Calculations on CaHfPb<sub>2</sub>O<sub>6</sub> (space group #216) with r²SCAN yield a median photon energy of the optical transitions of 6.796 eV. With HSE, we obtain for KPrS2 (space group R-3m) a largest on-site spin moment of 1.893 μB. With SevenNet-0 (machine-learned potential), we obtain for LiCa<sub>2</sub>AgP<sub>2</sub> (space group #187) a lowest q = 0 optical phonon frequency ν<sub>opt</sub> (minus sign if imaginary) of 27.00 cm⁻¹. Calculations on Mg<sub>2</sub>AgAu<sub>3</sub>Hg<sub>10</sub> (space group #8) with PET-MAD-S 1.6 (machine-learned potential) yield a ΔH<sub>f</sub> of -0.06 eV/atom. Calculations on ZnInPS (space group #160) with MACE-MPA-0+D3(BJ) (machine-learned potential) yield a Hill shear modulus of 26.57 GPa, a Young's modulus (Voigt–Reuss–Hill average) of 70.58 GPa, an elastic stiffness coefficient c<sub>11</sub> of 108.3 GPa, an elastic stiffness coefficient c<sub>12</sub> of 48.39 GPa, an elastic stiffness coefficient c<sub>13</sub> of 43.14 GPa and an elastic stiffness coefficient c<sub>33</sub> of 131.8 GPa. With WC, we obtain for Pb<sub>3</sub>HgS<sub>4</sub> (space group #25) (remark: doubtful: it includes the strain energy of another functional's geometry) a ΔH<sub>f</sub> of -0.40 eV/atom. Calculations on WGa<sub>12</sub> (space group #204) with optB88-vdW (remark: doubtful: it includes the strain energy of another functional's geometry) yield a ΔH<sub>f</sub> of 0.08 eV/atom. Calculations on NbPt<sub>2</sub>Al (space group #225) (using the NbRu<sub>2</sub>Al cell parameters) with r²SCAN yield an average DOS within approximately ±0.2 eV of the Fermi level of 0.687 states/eV per atom and a mean Fermi velocity ⟨v<sub>F</sub>⟩ of 5.008 10⁵ m/s. Calculations on SrFeBi2O6 (space group R3) (spins up-up-down) with GGA-PBEsol (remark: doubtful: the gap is so narrow that the bands may be crossed or inverted) yield a calculated VBM–CBM gap of 0.06 eV. With GGA-PBEsol, we obtain for Zr<sub>5</sub>Al<sub>4</sub> (space group #193) a ΔH<sub>f</sub> of -0.43 eV/atom. When Zr5Al4 (P63/mcm) is measured, the formation enthalpy is -468 kJ/mol (Knudsen effusion). With rMS-RPBEl, we obtain for Al2GaSb2As (space group I4mm) a calculated VBM–CBM gap of 0.00 eV. Calculations on AgSeO₂F (space group P2₁/m) (constrained to the NaSeO₂F lattice) with GGA-PBEsol yield a calculated VBM–CBM gap of 2.00 eV. Calculations on ZnS (space group P3m1) with r²SCAN yield an electron effective mass m* of 0.20 m_0. As measured, ZnS (phase not stated) has an electron mass of 0.28 m_e (300 K). With GGA-PBEsol, we obtain for PuIr<sub>3</sub>B<sub>2</sub> (space group #191) (biaxially strained by +1.6% in the (0001) plane) a lowest q = 0 optical phonon frequency ν<sub>opt</sub> (minus sign if imaginary) of 83.75 cm⁻¹. Calculations on an ultrathin sheet of ordered PbSe<sub>0.75</sub>Te<sub>0.25</sub> with GGA-PBEsol (remark: doubtful) yield a direction-averaged hole mass m<sub>h</sub> (harmonic mean) of 0.111 m_0. With vdW-DF3-opt2, we obtain for AgCuBr<sub>6</sub> (space group #148) an average DOS within approximately ±0.2 eV of the Fermi level of 1.242 states/eV per atom. With HSE06+BSE, we obtain for sulfurous anhydride (space group #41) (uniaxial strain ∥ [100]: +1.6%) a binding energy of the lowest Q = 0 exciton of 4.144 eV, a lowest bright exciton energy of 3.659 eV and a strong-absorption onset (α = 10 μm⁻¹) of 3.622 eV. Calculations on Ce<sub>2</sub>AgAuSi<sub>2</sub> (space group #156) (-4.5% axial strain along [1-100] at fixed cross-section) with GGA-PBEsol yield a ⟨d<sub>NN</sub>⟩ of 2.628 Å, a distance from gold to the closest atom in its first coordination shell of 2.417 Å and a maximum first-shell bond length around gold of 2.454 Å. With PBEsol+DMFT, we obtain for Ti<sub>4</sub>Nb<sub>4</sub>Ta<sub>4</sub>CoCu<sub>3</sub> (space group #215) a maximum long-time d-shell magnetic moment in the paramagnetic phase of 0.627 μB, a maximum equal-time d-shell moment of 1.760 μB and a QP mass enhancement of 1.334. Calculations on C<sub>18</sub>H<sub>12</sub>N<sub>2</sub>S<sub>2</sub> (space group #2) (under an applied pressure of 2 GPa) with r2SCAN+D3(BJ)-ATM yield a volume per atom of 9.4 A^3/atom. With GGA-PBEsol, we obtain for InFeGaF<sub>6</sub> (space group #5) (+−+− spin arrangement) a largest on-site spin moment of 3.384 μB and an energy relative to the FM-initialized state of 0.312 meV per Fe atom. With MACE-MPA-0 (machine-learned potential), we obtain for Cd<sub>4</sub>Zn<sub>6</sub>TeS<sub>3</sub>Se<sub>6</sub> (space group #6) a ΔH<sub>f</sub> of -0.66 eV/atom. Calculations on MoBiF<sub>6</sub> (space group #148) with GGA-PBEsol (remark: doubtful) yield a direction-averaged hole mass m<sub>h</sub> (harmonic mean) of 3.280 m_0. With r2SCAN+D3(BJ), we obtain for ordered PtSe<sub>1.8</sub>Te<sub>0.2</sub> (space group #8) (-3.6% axial strain along [001] at fixed cross-section) a ⟨d<sub>NN</sub>⟩ of 2.502 Å, a distance from platinum to the closest atom in its first coordination shell of 2.484 Å and a maximum first-shell bond length around platinum of 2.625 Å.